DFT results

| Compound | Space group | System | Functional | V/N [Å3/atom] | experiment |
|---|---|---|---|---|---|
| WC-type TaN | - | +4.5% uniaxial strain along [0001] | r²SCAN+SOC | 11 | unstrained TaN (P-6m2): volume 10.78 Å³/atom (diffraction) |
| tetragonal Al2 Ta1 | I4/mmm | - | PET-OMAD-S (machine-learned potential) | 16 | - |
| wurtzite ZnTe | - | -3.6% biaxial strain in the (0001) plane | GGA-PBEsol | 27 | unstrained ZnTe (P63mc): volume 27.59 Å³/atom (diffraction) |
| rock-salt PbSe | Fm-3m | - | r²SCAN | 29 | volume 28.45 Å³/atom (120 K, diffraction) |
| rhombohedral La1 Rb1 Se2 | R-3m | - | PET-OMAD-S (machine-learned potential) | 33 | volume 33.60 Å³/atom (153 K, diffraction) |
| B2 LuAu | Pm-3m | +1.5% biaxial strain in the (001) plane | r²SCAN | 22 | unstrained LuAu (Pm-3m): volume 21.35 Å³/atom (diffraction) |
| C15 HfW$_{2}$ | Fd-3m | -1% uniaxial strain along [111] | PET-OMAD-S (machine-learned potential) | 18 | unstrained HfW2 (Fd-3m): volume 18.23 Å³/atom (diffraction) |
| In | I4/mmm | +0.5% biaxial strain in the (110) plane | r²SCAN | 26 | unstrained In (I4/mmm): volume 26.14 Å³/atom (diffraction) |
| delta-TiN | - | -1.2% uniaxial strain along [110] | SevenNet-0 (machine-learned potential) | 10 | unstrained TiN (Fm-3m): volume 9.51 Å³/atom (diffraction) |
| MoPd3 | I4/mmm | - | GGA-PBE | 15 | - |
| half-Heusler NbFeSb | - | - | GGA-PBEsol | 17 | - |
| cubic Ni1 Sc1 | Pm-3m | - | r²SCAN+rVV10 | 15 | volume 15.94 Å³/atom (diffraction) |